Computed values

Experiment gives V2O3 (R-3c) at ambient pressure a volume of 9.86 Å³/atom (diffraction). When V2O3 (R-3m) (at 4 GPa) is calculated with GGA-PBEsol, the volume per atom is 16.4 Å^3/atom. We ran GGA-PBEsol on CuCoFe$_{2}$ (P2/m) (at the lattice parameters of Fe$_{2}$CoPd) and found that its net magnetic moment μ is 1.77 μB/atom. When LiRh (P-6m2) is calculated with r²SCAN (remark: doubtful), the average band velocity magnitude at E$_{F}$ is 3.611 10⁵ m/s. When NbTi$_{4}$Zr$_{2}$N$_{7}$ (R$\bar{3}$m) (biaxially strained by +0.5% in the (0001) plane) is calculated with WC, the average DOS within approximately ±0.4 eV of the Fermi level is 0.409 states/eV per atom. We ran HSE on TaVO5 (P2/m) (at 10 GPa) and found that its computed band gap E$_{g}$ is 1.64 eV. We ran rev-vdW-DF2 on Sc$_{6}$Se$_{2}$Te$_{7}$ (C2/m) and found that its volume per atom is 28.6 Å^3/atom. When In$_{4}$P$_{2}$AsSb (Pm) (under uniaxial strain of +1.5% in the [001] direction) is calculated with r²SCAN, the total energy per atom referenced to zero strain is 1.568 meV per atom and the stress along the uniaxial loading direction (positive for tension) is 1.182 GPa. We ran GGA-PBE on ordered Ge$_{0.5}$Si$_{0.5}$O$_{2}$ (P6$_{3}$) (biaxially strained by -1% in the (0001) plane) and found that its lattice parameter a is 5.080 Å, its unit cell dimension c is 8.977 Å, its density is 2.727 g cm⁻³, its ⟨d$_{NN}$⟩ is 1.645 Å, its smallest first-neighbour distance of silicon is 1.615 Å and its longest Si–neighbour distance in the first coordination sphere is 1.635 Å. When AlNbO$_{4}$ (aluminum niobate) (P2$_{1}$) is calculated with HSE, the computed band gap E$_{g}$ is 4.07 eV. When InAlAsBi (Pmm2) (-2% biaxial strain in the (100) plane) is calculated with PET-MAD-S 1.6+D3(BJ) (machine-learned potential), the volume per atom is 28.8 Å^3/atom. In the lab, InAs (F-43m) shows a volume of 27.79 Å³/atom (diffraction). We ran PET-OMat-S+D3(BJ) (machine-learned potential) on wurtzite InAs (P63mc) and found that its volume per atom is 28.6 Å^3/atom. When CrTe (P63/mmc) is measured, the saturation moment per atom is 1.2 μB (extrapolated to 0 K). When hexagonal chromium monotelluride is calculated with WC (remark: not the ground state), the net magnetic moment μ is 0.00 μB/atom. We ran PBE+D3(BJ) on CrWAs$_{2}$Cl$_{2}$ (P$\bar{6}$m2) and found that its net magnetic moment μ is 0.08 μB/atom. Experiment gives ZnSe (P63mc) a band gap of 2.79 eV (hexagonal). When wurtzite zinc selenide is calculated with HSE06@PBE, the computed E$_{g}$^dir is 2.404 eV. When AlTaO$_{4}$ (aluminum tantalate) (P$\bar{4}$m2) is calculated with GGA-PBEsol, the computed E$_{g}$^dir is 2.996 eV. We ran GGA-PBEsol on TiTaSi2 (P4/mmm) and found that its elastic stiffness coefficient c$_{13}$ is 44.55 GPa, its elastic stiffness coefficient c$_{33}$ is 357.8 GPa, its elastic stiffness coefficient c$_{44}$ is 17.28 GPa, its Poisson's ratio (Voigt–Reuss–Hill average) is 0.349, its isotropic aggregate V$_{P}$ is 5.430 km s⁻¹ and its polycrystalline shear wave velocity is 2.617 km s⁻¹. We ran PET-MAD-S 1.6 (machine-learned potential) on Ni$_{2}$NBr (P3m1) and found that its volume per atom is 14.5 Å^3/atom. We ran SCAN on MnTi2O4 (Fd-3m) and found that its average DOS within approximately ±0.4 eV of the Fermi level is 0.458 states/eV per atom, its degree of spin polarisation around E$_{F}$ is -80.71 % and its maximum local spin moment is 4.334 μB. Experiment gives GaP (F-43m) an electron mass of 0.25 m_e (n-type, cyclotron mass, B along [100], pulsed-field cyclotron resonance). We ran GGA-PBE on wurtzite gallium phosphide (biaxially strained by -1.5% in the (0001) plane) and found that its CBM effective mass is 0.32 m₀. We ran GGA-PBE on GaIn$_{2}$P$_{2}$As (Imm2) and found that its CBM effective mass is 0.05 m₀. Measurements on unstrained BaTiO3 (R3m) find a volume of 12.84 Å³/atom (diffraction). We ran DFT-LDA on rhombohedral BaTiO3 (R3m) (-1.6% biaxial strain in the (0001) plane) and found that its volume per atom is 12.0 Å^3/atom. When Be5Pd (F-43m) is calculated with r²SCAN+rVV10, the average DOS within approximately ±0.2 eV of the Fermi level is 0.141 states/eV per atom. When In0.75Ga0.25As (alloy, F-43m) is measured, the band gap is 0.57 eV (12 K, band-to-band photoluminescence peak). We ran HSEsol on In3GaAs4 (P-43m) and found that its computed E$_{g}$^dir is 0.215 eV. When Al2SeS (R3m) is calculated with DFT-LDA (remark: without LO-TO splitting), the ω$_{max}$(Γ) is 480 cm^-1. When unstrained Fe0.75Pt0.25 (Pm-3m) is measured, the saturation moment per atom is 2.15 μB. When L12 PtFe$_{3}$ (Pm$\bar{3}$m) (biaxially strained by +1% in the (001) plane) is calculated with GGA-PBEsol, the net magnetic moment μ is 2.10 μB/atom. When IrO$_{2}$ (iridium oxide) (P4$_{2}$/mnm) is calculated with WC, the average DOS within approximately ±0.2 eV of the Fermi level is 0.482 states/eV per atom. When Sr2ScNbO6 (Pmm2) is calculated with MACE-MPA-0 (machine-learned potential) (remark: without LO-TO splitting), the ω$_{max}$(Γ) is 761 cm^-1. We ran r²SCAN on HfSnTe2Se2 (C2) (under uniaxial strain of -1.5% in the [100] direction) and found that its lattice parameter a is 8.739 Å, its b is 11.25 Å, its unit cell dimension c is 6.181 Å, its density is 5.400 g cm⁻³, its ⟨d$_{NN}$⟩ is 2.599 Å and its smallest first-neighbour distance of hafnium is 2.511 Å. When WCo3GeSi3 (R3) is calculated with GGA-PBE, the volume per atom is 12.5 Å^3/atom. We ran HSE03 on Pb$_{2}$SnSi$_{3}$Ge$_{6}$ (P31m) and found that its computed band gap E$_{g}$ is 0.00 eV. We ran GGA-PBEsol on InGa4P2Sb3 (R3m) (-0.75% biaxial strain in the (0001) plane) and found that its strain component in the direction normal to (0001) is 0.371 %. When BiRuO$_{3}$ (R$\bar{3}$) is calculated with PBE+D3(BJ), the volume per atom is 14.7 Å^3/atom.